Calculated properties

Ge4H, 2D sheet, outermost H replaced by Br | MS2 | calculated band gap Eg 0.35 eV
Pb4SSeTe2 (space group Pmm2), neutral S-on-Te antisite (site 1 of 2), 32-atom cell, from the pure elements | DFT (PBE) (remark: doubtful: it includes the strain energy of another functional's geometry) | E_form -0.24 eV
iridium, neutral single vacancy, 27 atoms per supercell, pure elements as reference | MEAM (force field) | E_form 3.50 eV; vs experiment: Ir (Fm-3m): vacancy formation energy = 1.97 eV
ZnNi3O4 (space group R-3m), Al substituting for Ni, 1 in 12 | DFT (PBEsol) (remark: doubtful: the moment doesn't fit the electron count, so bands are partly filled on this k-mesh) | total spin moment per cell 1.482 μ_B | maximum atom-resolved spin moment 1.276 μ_B
monoclinic GeSi4C4Sn (space group Cm), indium-on-silicon substitution (site 1 of 4), 1/12 substitution | DFT (PBE) (remark: doubtful) | mean density of states in a window of roughly ±0.4 eV centred on EF 0.053 states/eV per atom
Ga2TeSe, neutral vacancy on the tellurium sublattice (site 3 of 3) in a sheet, 36-atom host supercell | HSE06@PBE (remark: doubtful) | CBM depth below vacuum 3.91 eV
cubic YIn3N4 (space group Pm-3m), silicon-on-nitrogen substitution (next to 4 In and 2 Y), 1/16 substitution | DFT (PBEsol) | mean density of states in a window of roughly ±0.4 eV centred on EF 0.183 states/eV per atom
FeB-type hafnium monosilicide | r2SCAN meta-GGA | mean density of states in a window of roughly ±0.4 eV centred on EF 0.254 states/eV per atom
rhombohedral Li2TaNbO6 (space group R3), hafnium-on-tantalum substitution, 1/4 substitution | r2SCAN meta-GGA | total spin moment per cell 1 μ_B | maximum atom-resolved spin moment 0.110 μ_B
monoclinic MgZnO2 (space group Cm), lithium-on-magnesium substitution, 11.1% Li-doped, under -2% (10-10) epitaxial strain | DFT (PBE) | a-axis lattice constant 5.809 Å | b-axis length 3.234 Å | c 5.103 Å | average nearest-neighbor distance at the 4-coordinate dopant site 2.001 Å | atomic volume change ΔΩ/Ω0 -0.377 %
HgZn3S4 (space group Pm), Al substituting for Zn (site 1 of 3), under +2% of biaxial strain in the (010) plane ({11-20} on the underlying hexagonal axes), 16.7% Al | DFT (PBEsol) | a-axis lattice constant 6.490 Å | b-axis length 3.820 Å | c 6.861 Å | average nearest-neighbor distance at the 4-coordinate dopant site 2.324 Å | atomic volume change ΔΩ/Ω0 0.927 %
trigonal HfNbN2 (space group P-3m1) | PET-OMat-S (machine-learned potential) (remark: without LO-TO splitting) | highest optical phonon frequency at Γ 648 cm-1
RuNiGaAl (space group P4mm) | PET-OMat-S (machine-learned potential) | B0 169 GPa
orthorhombic SnGe (space group Imm2) | r2SCAN meta-GGA | mean density of states in a window of roughly ±0.4 eV centred on EF 0.086 states/eV per atom
rutile hafnium oxide (space group P42/mnm), (001) surface, 6.4 Å thin film | DFT-LDA | E_vac − E_VBM 6.78 eV
cubic CrMo (space group Pm-3m) | DFT-LDA (remark: doubtful: it includes the strain energy of another functional's geometry) | ΔH_mix from the Im-3m end members Cr and Mo 59.42 meV atom⁻¹
alumotantite (aluminum tantalate), (010) surface, 5.6 Å thin film | DFT (PBE) | calculated band gap Eg 4.52 eV
monoclinic In4As2NSb (space group Pm) | DFT (PBE) | mean As–neighbor distance (4 nearest neighbors) 2.675 Å | mean N–neighbor distance (4 nearest neighbors) 2.289 Å
Sb4Se3Te3, P substituting for Se (site 3 of 3) in a sheet, 1 in 6 | DFT (PBE) (remark: doubtful) | workfunction 5.02 eV
tetragonal Fe2B (space group I4/mcm), (101) surface, 4.8 Å film | DFT (PBE) (remark: doubtful: it includes the strain energy of another functional's geometry) | surface formation energy 2.64 J m-2
Mn2GaAl (space group Pmmm), (110) surface, 6.5 Å film | PW91 | workfunction 4.42 eV
monoclinic In2Ga4AsSb5 (space group Pm), lead-on-indium substitution (next to 4 Sb), 1/4 substitution | DFT (PBEsol) | a-axis lattice constant 7.585 Å | b-axis length 4.396 Å | c 10.80 Å | average nearest-neighbor distance at the 4-coordinate dopant site 2.876 Å | atomic volume change ΔΩ/Ω0 1.621 %
tetragonal germanium diselenide (space group I-42d), neutral vacancy on the germanium sublattice, 24-atom supercell, Ge-rich conditions | DFT (PBE) | E_form 2.46 eV
Ge4S2SeTe (space group Pm) | r2SCAN meta-GGA (remark: doubtful: it includes the strain energy of another functional's geometry) | ΔEf -0.15 eV per atom
trigonal AlBP2 (space group P3m1), (11-20) surface, 3.5 Å thin film | DFT (PBEsol) | CBM depth below vacuum 4.45 eV
MoPAs (space group Cm), neutral Mo interstitial, 36-atom cell | DFT (PBEsol) | mean density of states in a window of roughly ±0.4 eV centred on EF 0.379 states/eV per atom
monoclinic HfTiV2O8 (space group Pm) | DFT (PBEsol) | D_calc 3.800 g cm⁻³ | mean nearest-neighbor separation 1.830 Å | a-axis lattice constant 5.864 Å | b-axis length 3.800 Å | c 8.947 Å | cell angle beta (conventional cell) 90.63 deg
ReO3-type tungsten trioxide, neutral vacancy on the tungsten sublattice, 32-atom host supercell | DFT (PBE) | mean outward NN displacement Δr around the defect 0.028 Å | largest displacement magnitude among host-lattice atoms 0.028 Å
trigonal NbWSSe3 (space group P3m1), iodine-on-sulfur substitution, 1/4 substitution | TPSS (remark: doubtful: it includes the strain energy of another functional's geometry) | energy of substitution 1.42 eV
trigonal InGaN2 (space group P3m1), (11-20) surface, 8.4 Å thin film | HSE06@PBE | calculated band gap Eg 1.71 eV; vs experiment: In0.5Ga0.5N (alloy, wurtzite, P63mc): band gap = 1.75 eV (film, 295 K, optical absorption)
trigonal HfZr2N3 (space group P-3m1), (10-10) surface, 8.3 Å thin film | DFT-LDA | mean density of states in a window of roughly ±0.2 eV centred on EF 0.495 states/eV per atom
beta-indium monoselenide, arsenic-on-selenium substitution, 1/16 substitution | DFT-LDA (remark: doubtful) | total spin moment per cell 0.000 μ_B | maximum atom-resolved spin moment 0.000 μ_B